Simulation summary

SevenNet-0 (machine-learned potential) gives Fe₂BiLaO₆ in #155 (remark: without LO-TO splitting) a highest-frequency Γ mode without LO–TO splitting of 577 cm^-1.
PBE predicts that ZrSiO₄ in #150 has an E_f of -2.92 eV/atom. When ZrSiO4 (phase not stated) is measured, the formation enthalpy is -2036 kJ/mol (298 K).
LDA gives PbFCl-type YOCl (+2.25% shear, axes [001] and [100]) (remark: without LO-TO splitting) a highest-frequency Γ mode without LO–TO splitting of 536 cm^-1.
PBE predicts that Zn₂Ta in #194 (+2% equibiaxial strain in (0001)) has a mean atomic volume of 15.4 Å^3/atom.
LDA predicts that CrFePt2Ni4 in Pmmm has a mean atomic volume of 11.6 Å^3/atom.
MS2 predicts that Cd₂SSe in #123 (remark: doubtful: it includes the strain energy of another functional's geometry) has an E_f of -0.49 eV/atom.
PBE predicts that AlGa₃P₂As₂ in #38 (uniaxial strain ∥ [010]: -2.4%) has a unit-cell parameter a of 3.978 Å, a b of 7.759 Å, a cell length c of 11.36 Å, a density of 4.243 g cm⁻³, a mean distance to the closest neighbouring atom of 2.403 Å and a shortest Al–neighbor distance in the first coordination shell of 2.396 Å.
PBEsol predicts that VTaO₅ in #107 (at p = 8 GPa) has a mean atomic volume of 16.0 Å^3/atom. Measurements on VTaO5 (Pnma) at ambient pressure find a volume of 16.19 Å³/atom (diffraction).